[PBE] osbornite (titanium nitride): volume = 9.6 Å³ per atom; vs observed: volume = 9.49 Å³/atom (diffraction)
[PBEsol] vanadium ditelluride (Pa-3): largest spin moment on one atom = 2.386 μB
[PBE0@PBE] Sb2Ge3O9, 2D sheet, ΔL/L0 = +1.5% along the in-plane direction orthogonal to a shortest lattice vector, other dimensions clamped: calculated band gap = 6.32 eV
[PBE+U] GdNiCu8Ge2 (I4_1/amd): largest spin moment on one atom = 6.920 μB
[PBE] GeBi2Te4, 2D sheet, +0.5% in-plane biaxial strain: energy relative to the unstrained cell = 0.302 meV/atom, mean in-plane stress, positive in tension = 0.479 N/m
[WC] Ti3Nb2VN6 (Amm2): density of states within about 0.4 eV of the Fermi level = 0.464 states/eV per atom
[vdW-DF-cx] VMn (Pm-3m) (remark: doubtful): density of states within about 0.2 eV of the Fermi level = 0.348 states/eV per atom
[PBEsol] CuPt-ordered In2SbAs (R3m) (remark: doubtful): density of states within about 0.2 eV of the Fermi level = 0.035 states/eV per atom
[PBE+D3(BJ)] arsenic telluride (C2/m) (remark: without LO-TO splitting): highest zone-center phonon = 190 cm⁻¹; vs observed: highest zone-centre phonon = 200 cm⁻¹ (alpha, monoclinic, powder, 300 K, Raman spectroscopy)
[PBEsol] tulameenite (FePt2Cu): density of states within about 0.2 eV of the Fermi level = 0.770 states/eV per atom, mean Fermi velocity = 3.691 10⁵ m/s, spin polarisation near the Fermi level = -60.24 %, largest spin moment on one atom = 3.133 μB
[PBE] In3Al3As2Sb4 (Cm), uniaxial strain ε = +1.5% along [001]: lattice constant a = 19.16 Å, lattice constant b = 4.437 Å, lattice constant c = 9.043 Å, density = 4.731 g/cm³, mean distance to the nearest neighbour = 2.672 Å, shortest distance from Al to its first shell of neighbours = 2.599 Å
[LDA] ordered VTe1.5S0.5, 2D sheet: density of states within about 0.2 eV of the Fermi level = 0.833 states/eV per atom, spin polarisation near the Fermi level = -13.42 %, largest spin moment on one atom = 0.574 μB
[PBE] potassium hexafluoromolybdate(III) (Fm-3m), at 5 gigapascals: calculated band gap = 1.65 eV
[PBEsol] LaIrSi3 (I4mm): lattice constant a = 4.256 Å, lattice constant c = 9.817 Å, density = 7.756 g/cm³, mean distance to the nearest neighbour = 2.526 Å; vs observed: a = 4.278, c = 9.831 Å (BaNiSn3 type, powder x-ray diffraction)
[HSE06@PBE] LaHfNO2 (Pmma): calculated smallest direct gap = 2.499 eV; vs observed: LaHfNO2 (Pnma): band gap = 3.35 eV
[LDA] GePbCSn (R3m): elastic constant C13 = 35.82 GPa, elastic constant C33 = 147.6 GPa, elastic constant C44 = 36.23 GPa, Poisson's ratio (Hill average) = 0.274